* Nb5In (space group P4/mmm), +1.2% biaxial strain in the (001) plane: r²SCAN+D3(BJ)-ATM density of states within about 0.2 eV of the Fermi level 0.731 states/eV per atom, energy relative to the unstrained cell 4.284 meV/atom, mean in-plane stress, positive in tension 3.174 GPa
* RhNi2Co3 (space group P4/mmm): WC density of states within about 0.2 eV of the Fermi level 1.346 states/eV per atom, spin polarisation near the Fermi level -57.79 %, largest spin moment on one atom 1.766 μB
* W2GaC (space group R3m), biaxially strained by +2.4% in the (0001) plane, cell otherwise fixed: rMS-RPBEl density of states within about 0.2 eV of the Fermi level 0.635 states/eV per atom, mean Fermi velocity 4.815 10⁵ m/s, energy relative to the unstrained cell 19.80 meV/atom, mean in-plane stress, positive in tension 9.106 GPa
* Mo4Pd (space group Fmmm): DFT-PBEsol density of states within about 0.2 eV of the Fermi level 0.663 states/eV per atom
* La2AgIn3 (space group P3m1): HISS density of states within about 0.2 eV of the Fermi level 0.130 states/eV per atom, shear modulus (Hill average) 40.81 GPa, Young's modulus (Hill average) 99.68 GPa, elastic constant C11 120.3 GPa, elastic constant C12 45.37 GPa, elastic constant C13 33.53 GPa
* LuPt2Si2 (space group I4/mmm), on the lattice of LuCr2Si2: DFT-HSE06 density of states within about 0.2 eV of the Fermi level 0.330 states/eV per atom
* BaLaRu2Ge2 (space group P4mm): BEEF-vdW density of states within about 0.2 eV of the Fermi level 0.722 states/eV per atom
* NaCl-type gallium(II) telluride, -3% [111] uniaxial strain: DFT-PBEsol density of states within about 0.2 eV of the Fermi level 0.391 states/eV per atom, mean Fermi velocity 11.52 10⁵ m/s, energy relative to the unstrained cell 2.988 meV/atom, uniaxial stress, positive in tension -1.494 GPa
* TiAu2Cu (space group P4/mmm): DFT-r2SCAN density of states within about 0.2 eV of the Fermi level 0.484 states/eV per atom, mean Fermi velocity 5.359 10⁵ m/s, spin polarisation near the Fermi level 26.40 %, largest spin moment on one atom 0.732 μB
* Sn4N (space group Cmmm): WC density of states within about 0.2 eV of the Fermi level 0.479 states/eV per atom
* Cr6N (space group P-31m): BLYP density of states within about 0.2 eV of the Fermi level 1.260 states/eV per atom
* ZrSn2Te6 (space group R-3): optB88-vdW density of states within about 0.2 eV of the Fermi level 0.760 states/eV per atom
* Mo (space group Im-3m), -0.8% biaxial strain in the (110) plane: r²SCAN+D3(BJ) density of states within about 0.2 eV of the Fermi level 0.568 states/eV per atom, mean Fermi velocity 8.445 10⁵ m/s, Drude plasma energy (mean over directions) 8.907 eV, resistivity times mean free path, ρλ (mean over directions) 6.037 10⁻¹⁶ Ω m², energy relative to the unstrained cell 3.068 meV/atom, mean in-plane stress, positive in tension -4.075 GPa [measured: Mo (Im-3m): product of resistivity and mean free path 7.7 10⁻¹⁶ Ω m² (film, 295 K, by Fuchs' model, Fuchs-Sondheimer fit of resistivity against thickness); unstrained Mo (Im-3m): plasma energy 7.5 eV]
* TaCrC (space group P3m1), biaxially strained by +1.5% in the (11-20) plane, cell otherwise fixed: DFT-r2SCAN density of states within about 0.2 eV of the Fermi level 0.445 states/eV per atom, mean Fermi velocity 3.905 10⁵ m/s, energy relative to the unstrained cell 10.02 meV/atom, mean in-plane stress, positive in tension 8.736 GPa
* CaZnGa3 (space group I-4m2): HSE12 density of states within about 0.2 eV of the Fermi level 0.158 states/eV per atom, shear modulus (Hill average) 44.45 GPa, Young's modulus (Hill average) 107.3 GPa, elastic constant C11 114.0 GPa, elastic constant C12 26.35 GPa, elastic constant C13 32.20 GPa
* Ga3InNAs3 (space group Pmm2): DFT-PBEsol density of states within about 0.2 eV of the Fermi level 0.055 states/eV per atom, shear modulus (Hill average) 38.82 GPa, Young's modulus (Hill average) 100.0 GPa, Poisson's ratio (Hill average) 0.289, Vickers hardness (empirical estimate) 5.861 GPa, longitudinal speed of sound in a polycrystal 4.786 km/s
* CuPtAgAl (space group F-43m): DFT-PBEsol density of states within about 0.2 eV of the Fermi level 0.309 states/eV per atom, mean Fermi velocity 10.85 10⁵ m/s
* Pb5C3Ge2 (space group I-4m2): HISS (remark: doubtful) density of states within about 0.2 eV of the Fermi level 0.162 states/eV per atom
* NbAl (space group P213), on the lattice of NbSn: HISS density of states within about 0.2 eV of the Fermi level 0.708 states/eV per atom
* Co3PtGeSi3 (space group R3): DFT (LDA) density of states within about 0.2 eV of the Fermi level 0.455 states/eV per atom
* LuRu (space group Pm-3m): r²SCAN+SOC density of states within about 0.2 eV of the Fermi level 0.953 states/eV per atom, mean Fermi velocity 5.174 10⁵ m/s, Drude plasma energy (mean over directions) 7.238 eV, resistivity times mean free path, ρλ (mean over directions) 7.056 10⁻¹⁶ Ω m²
* Rh2AgZn3 (space group Cmmm): DFT-r2SCAN density of states within about 0.2 eV of the Fermi level 0.150 states/eV per atom
* Mo3Cr (space group Immm), biaxially strained by -1% in the (001) plane: DFT (LDA) density of states within about 0.2 eV of the Fermi level 0.671 states/eV per atom, mean Fermi velocity 5.966 10⁵ m/s
* Ti3ReNi2 (space group P4/mmm), +3% uniaxial strain along [100]: r²SCAN+rVV10 density of states within about 0.2 eV of the Fermi level 1.025 states/eV per atom, energy relative to the unstrained cell 6.874 meV/atom, uniaxial stress, positive in tension 5.557 GPa